| Compound | Symmetry | Case | Theory | Remark | Result | measured |
|---|---|---|---|---|---|---|
| Cd3Pb9SeS5Te6 | Cm | - | PET-OMAD-S (machine-learned potential) | - | vt (polycrystal) 1.605 km/s; θD from the mean sound velocity 176.1 K | - |
| ZnMgSSe(11-20) slab | P3m1 | film 4.0 angstroms in thickness | SevenNet-0 (machine-learned potential) | - | specific surface energy 0.34 J m-2 | - |
| Cr8NbTa3 | P3m1 | - | GGA-PBEsol | - | near-Fermi-level density of states (DOS, window half-width ≈ 0.4 eV) 0.978 states/eV per atom; energy relative to the composition-weighted average of TaCr2 and NbCr2 in their P63/mmc forms -0.050 meV per atom | - |
| CsI3 | Pnma | - | LDA | doubtful: it includes the strain energy of another functional's geometry | E_f -1.26 eV/atom | formation enthalpy = -361 kJ/mol (orthorhombic) |
| Nb2ZrHf2S10 | Cm | - | PBE+D3(BJ) | - | average interlayer distance d 5.726 Å | - |
| AlGaNP(11-20) slab | R3m | film 7.1 angstroms in thickness | HSEsol | - | calculated energy gap 1.76 eV | - |
| InSb2Ga6Al3P12 | C2 | - | r²SCAN | - | calculated density 3.899 g/cc; ⟨dNN⟩ 2.381 Å; lattice parameter a 10.87 Å; lattice parameter b 11.36 Å; cell length c 8.953 Å; lattice angle β of the conventional cell 108.7 degrees | - |
| InGaSe2 | P-3m1 | sheet, 2 layers | PBE+D3(BJ) | - | cleavage energy Ecl 0.29 J m-2 | - |
| Hf5N5S2 | C2/m | - | r²SCAN | - | near-Fermi-level density of states (DOS, window half-width ≈ 0.4 eV) 0.087 states/eV per atom | - |
| TiSiC2 | P63mc | (10-10) surface, 8.4 Å film | GGA-PBEsol | - | electron affinity χ 4.39 eV | - |
| PdPtFe2 | Cmmm | - | SevenNet-l3i5 (machine-learned potential) | - | K0 176 GPa | - |
| brookite titanium dioxide(010) slab | Pbca | film 4.6 angstroms in thickness | HSE | - | valence band maximum below the vacuum level 9.27 eV | TiO2 (phase not stated): ionisation energy = 7.3 eV |
| ScYAlN3 | P3m1 | (11-20) surface, 9.5 Å film | GGA-PBE | - | valence band maximum below the vacuum level 3.10 eV | - |
| Ir3Mo | Pm-3m | neutral O_i center, 32-atom host supercell | GGA-PBEsol | - | near-Fermi-level density of states (DOS, window half-width ≈ 0.4 eV) 0.741 states/eV per atom | - |
| Sn2S3Se | Pmn21 | two-dimensional (2D) nanosheet, number of layers: 1 | r2SCAN+D3(BJ) | doubtful | electron affinity χ 5.18 eV | - |
| C40 chromium disilicide(0001) slab | - | film 10.5 angstroms in thickness | rSCAN | - | calculated energy gap 0.00 eV | bulk CrSi2 (P6222): band gap = 0.35 eV |
| NbTaN | P3m1 | - | GGA-PBEsol | - | near-Fermi-level density of states (DOS, window half-width ≈ 0.2 eV) 0.372 states/eV per atom; ⟨vF⟩ 6.494 10⁵ m/s | - |
| Al3GaPSb2As | Pm | Sn_Sb center (next to 4 Al), 1/8 substitution | GGA-PBEsol | - | ΔE_sub 1.08 eV | - |
| ScInGa2O6 | R3 | - | MACE-MPA-0 (machine-learned potential) | - | elastic stiffness coefficient c44 63.46 GPa; maximum zone-centre vibrational frequency of the computational cell 612.7 cm^-1; Poisson's ratio (Hill) 0.307; polycrystalline P-wave velocity 6.577 km/s; vt (polycrystal) 3.467 km/s; θD from the mean sound velocity 515.8 K | - |
| Al2Ni(11-20) slab | P-3m1 | film 11.1 angstroms in thickness | GGA-PBEsol | - | electron work function 4.32 eV | - |
| SnZrO4 | P21/c | - | GGA-PBEsol | - | average distance between Sn and its 6 nearest neighbours 2.084 Å; average distance between Zr and its 6 nearest neighbours 2.127 Å | - |
| Cd2MgSeTe2 | P3m1 | - | PET-MAD-S 1.6 (machine-learned potential) | - | K0 40 GPa | - |
| Au2Pt3Ag(100) slab | C2 | film 9.3 angstroms in thickness | r²SCAN | - | ⟨dNN⟩ 2.760 Å; slab thickness between the outermost nuclei 7.395 Å; minimum atomic pair distance r_min 2.663 Å | - |
| Hg3CdS2Te2 | Cmm2 | - | MACE-MPA-0 (machine-learned potential) | - | maximum zone-centre vibrational frequency of the computational cell 223.4 cm^-1 | - |